Within optB88-vdW, a monoclinic ordered Hf0.5Ti0.5O2(0 1 0) slab in #11 (7.7 Å film) is found to have an ionisation energy of 7.70 eV.
Within HSE06@PBE, an orthorhombic Ga3PAs2(0 1 0) slab in #44 (17.8 Å film) is found to have an ionisation energy of 5.35 eV.
Within DFT-r2SCAN, a rhombohedral ordered InAs0.4Sb0.6(11-20) slab in #160 (9.0 Å film) is found to have an ionisation energy of 4.91 eV.
a 4H-carborundum(10-10) slab (10.7 Å film, hydrogen-capped) was studied in HSE06@PBE, where its ionisation energy equals 5.60 eV.
a tetragonal ordered In0.5Al0.5N(1 1 0) slab in #122 (10.0 Å film) was studied in DFT-PBE, where its ionisation energy equals 5.30 eV.
a hexagonal-diamond germanium(10-10) slab (3.5 Å film, hydrogen-capped) was studied in DFT-PBE, where its ionisation energy equals 4.79 eV.
a vacancy-ordered double perovskite cesium titanium(IV) chloride(1 1 1) slab (17.6 Å film) was studied in revTPSS, where its ionisation energy equals 6.68 eV.
The (010) surface of Cu2SnS3 in Cc (17.5 Å film) was studied in DFT-PBE, where its ionisation energy equals 4.93 eV. Measurements on Cu2SnS3 (Cc) find an ionisation energy of 5.18 eV (powder, photoemission yield spectroscopy).
a tetragonal YScInN3(1 1 0) slab in #107 (9.5 Å film) was studied in DFT-HSE06, where its ionisation energy equals 4.30 eV.
Within DFT-HSE06, a bct carbon(1 0 1) slab in #139 (8.6 Å film, hydrogen-capped) is found to have an ionisation energy of 3.70 eV.
Within PBE+D3(BJ), an ultrathin sheet of rhombohedral WSSe in #160 (2 layers) (remark: doubtful) is found to have an ionisation energy of 4.35 eV.
A sheet of Sb2Se3 in Pnma (1 layer) was studied in rev-vdW-DF2, where its ionisation energy equals 5.36 eV. In the lab, Sb2Se3 (orthorhombic, Pbnm setting, Pnma) shows an ionisation energy of 5.13 eV ((100) face, XPS valence band edge and secondary electron cut-off).
Within r2SCAN+rVV10, a rocksalt lead monotelluride(1 1 0) slab in #225 (9.1 Å film) is found to have an ionisation energy of 4.88 eV. In the lab, PbTe (Fm-3m) shows an ionisation energy of 5 eV (sum of gap and electron affinity).
A (1 0 0) slab of tetragonal aluminium orthophosphate (AlPO4) in #82 (10.1 Å film) was studied in HSE06@PBE, where its ionisation energy equals 9.78 eV.
A (1 1 0) slab of cubic magnesium monoxide (MgO) in #216 (6.4 Å film) was studied in r2SCAN+rVV10, where its ionisation energy equals 5.84 eV. Experimentally, MgO (Fm-3m) has an ionisation energy of 6.7 eV (MIES).
a w-aluminium nitride(10-10) slab (13.5 Å film) was studied in DFT-PBE, where its ionisation energy equals 5.73 eV. Experimentally, AlN (P63mc) has an ionisation energy of 9.5 eV (air-exposed epitaxial film, unchanged after sputter and anneal, synchrotron ARUPS).